{"compound": "CaSiTeO6", "space_group": "P-6c2, #188", "method": "DFT (PBEsol)", "remark": "without LO-TO splitting", "highest-frequency Γ mode without LO–TO splitting [cm^-1]": 801}
{"compound": "InAgMgTe3", "space_group": "Cm, #8", "system": "in the unit cell of MgAgGaTe3", "method": "PET-OMat-S (machine-learned potential)", "remark": "without LO-TO splitting", "highest-frequency Γ mode without LO–TO splitting [cm^-1]": 270}
{"compound": "ordered Ge0.25Si0.75O2", "space_group": "Cmmm, #65", "method": "PET-OMAD-S (machine-learned potential)", "remark": "without LO-TO splitting", "highest-frequency Γ mode without LO–TO splitting [cm^-1]": 888}
{"compound": "half-Heusler PtHfGe", "method": "DFT (PBEsol)", "remark": "without LO-TO splitting", "highest-frequency Γ mode without LO–TO splitting [cm^-1]": 182}
{"compound": "ZrTiPt2Si2", "space_group": "P-4m2", "method": "DFT (PBEsol)", "remark": "without LO-TO splitting", "highest-frequency Γ mode without LO–TO splitting [cm^-1]": 351}
{"compound": "Cu3K2CsAs2", "space_group": "R-3m, #166", "system": "at a pressure of 4 GPa", "method": "DFT (r2SCAN)", "remark": "without LO-TO splitting", "highest-frequency Γ mode without LO–TO splitting [cm^-1]": 313}
{"compound": "SnSi5", "space_group": "P3m1, #156", "method": "MACE-MPA-0 (machine-learned potential)", "remark": "without LO-TO splitting", "highest-frequency Γ mode without LO–TO splitting [cm^-1]": 418}
{"compound": "chalcostibite CuSbS2", "system": "+3.6% axial strain in the [100] direction", "method": "DFT (r2SCAN)", "remark": "without LO-TO splitting", "highest-frequency Γ mode without LO–TO splitting [cm^-1]": 334, "lab value": "CuSbS2 (orthorhombic chalcostibite, Pnma): highest zone-centre phonon 332 cm⁻¹ (film, Raman spectroscopy)"}
{"compound": "Y2ScInN4", "space_group": "P4/mmm", "method": "vdW-DF3-opt1", "remark": "without LO-TO splitting", "highest-frequency Γ mode without LO–TO splitting [cm^-1]": 493}
{"compound": "GaTa2B", "space_group": "P63/mmc, #194", "method": "DFT (PBEsol)", "remark": "without LO-TO splitting", "highest-frequency Γ mode without LO–TO splitting [cm^-1]": 707}
{"compound": "TlCaSeBr", "space_group": "R3m, #160", "method": "DFT (LDA)", "remark": "without LO-TO splitting", "highest-frequency Γ mode without LO–TO splitting [cm^-1]": 221}
{"compound": "PdPtRuNb", "space_group": "Pmmm, #47", "method": "DFT (r2SCAN)", "remark": "doubtful: differences from other cells or methods may come from unequal k-meshes, smearings or other settings; without LO-TO splitting", "highest-frequency Γ mode without LO–TO splitting [cm^-1]": 211}
{"compound": "ZrHfCN", "space_group": "I41md, #109", "method": "PET-MAD-S 1.6 (machine-learned potential)", "remark": "without LO-TO splitting", "highest-frequency Γ mode without LO–TO splitting [cm^-1]": 573}
{"compound": "AlPdBaSi2", "space_group": "I4mm, #107", "method": "hybrid DFT (HSE06)", "remark": "without LO-TO splitting", "highest-frequency Γ mode without LO–TO splitting [cm^-1]": 308}
{"compound": "Na5PS", "space_group": "P4/mmm, #123", "method": "DFT (PBEsol)", "remark": "without LO-TO splitting", "highest-frequency Γ mode without LO–TO splitting [cm^-1]": 237}
{"compound": "Al2BP3", "space_group": "P3m1, #156", "system": "+3% axial strain in the [0001] direction", "method": "DFT (r2SCAN)", "remark": "without LO-TO splitting", "highest-frequency Γ mode without LO–TO splitting [cm^-1]": 679}